At the PBE+U level, Ag<sub>3</sub>Mn<sub>4</sub>O<sub>8</sub> (space group Pmmn) shows a mean atomic volume of 14 A^3/atom.

According to PW91, body-centered cubic Ni has a mean atomic volume of 11 A^3/atom. Measurements on Ni (Fm-3m) find a volume of 10.94 Å³/atom (293 K, diffraction).

At the r²SCAN level, L12 ScPt3 (space group Pm-3m) shows a mean atomic volume of 16 A^3/atom. In the lab, it shows a volume of 15.45 Å³/atom (diffraction).

According to r²SCAN+rVV10, HfTe<sub>2</sub> (space group P-3m1) has a mean atomic volume of 31 A^3/atom.

At the AM05 level, AlGaNP (space group Pmm2) shows a mean atomic volume of 15 A^3/atom.

According to PET-OMAD-S (machine-learned potential), In<sub>4</sub>NPAs<sub>2</sub> (space group Cm) (+0.8% equibiaxial strain in (001)) has a mean atomic volume of 24 A^3/atom.

According to MACE-MPA-0 (machine-learned potential), MnFeCo (space group Fmm2) has a mean atomic volume of 11 A^3/atom.

At the PW91 level, cubic perovskite TiBaO<sub>3</sub> (at 4 GPa) shows a mean atomic volume of 13 A^3/atom. Experiment gives TiBaO3 (Pm-3m) at ambient pressure a volume of 13.61 Å³/atom (diffraction).